DFT results

When Ti4MoN5 (space group R-3m) (+2% biaxial strain in the (0001) plane) is calculated with PBE (remark: doubtful), the strain energy is 11.79 meV/atom.
When sulvanite copper niobium sulfide is calculated with r2SCAN, the modulus of rigidity (Hill average) is 27.18 GPa, the polycrystalline Young's modulus (Hill) is 67.42 GPa, the elastic modulus C11 is 100.9 GPa, the elastic modulus C12 is 14.46 GPa and the elastic modulus C44 is 19.74 GPa.
We ran PBE0@PBE on ordered CdS₀.₈Se₀.₂ (space group Cm, no. 8) (+2% biaxial strain in the (010) plane) and found that its theoretical minimum direct band gap is 2.259 eV.
We ran PBEsol on CsLa2CAs (space group P4mm) and found that its lowest zone-center optical phonon frequency (negative if imaginary) is -309.0 cm^-1.
We ran PBEsol+D3(BJ) on SnAgLi₂ (space group F4̄3m, no. 216) (at 10 GPa) and found that its cell volume per atom is 14 Å³/atom. Measurements on SnAgLi2 (F-43m) at ambient pressure find a volume of 17.58 Å³/atom (diffraction).
When 4H-SiC (space group P63mc) (-2% uniaxial strain along [11-20]) is calculated with GFN1-xTB (tight binding), the cell volume per atom is 11 Å³/atom. Experimentally, unstrained SiC (R3m) has a volume of 10.33 Å³/atom (diffraction).
When AlScInLuO₆ (space group R3, no. 146) is calculated with WC, the conduction-band effective mass is 0.41 m0.
When YLa₅O₉ (space group P3m1, no. 156) (+2.4% biaxial strain in the (0001) plane, other dimensions held) is calculated with PBE, the nearest-neighbor distance averaged over all atoms is 2.440 Å, the minimum first-shell coordination distance d_min of La is 2.384 Å and the longest La–X distance (X = first-shell neighbor) is 2.743 Å.
We ran PBE+D3(BJ) on In8PAs6Sb (space group Pmm2) (remark: doubtful: it includes the strain energy of another functional's geometry) and found that its heat of formation is -0.2 eV per atom.
When PbSO3 (space group P21/m) (-2% uniaxial strain along [001]) is calculated with PBEsol, the cell volume per atom is 14 Å³/atom. Experimentally, unstrained PbSO3 (P21/m) has a volume of 14.77 Å³/atom (diffraction).
We ran PBE on Mo₇Ta (space group C2/m, no. 12) and found that its density of states within about 0.2 eV of the Fermi energy is 0.555 states/eV per atom.
When Nb₂Ti₄CN (space group P3̄m1, no. 164) is calculated with LDA, the cell volume per atom is 13 Å³/atom.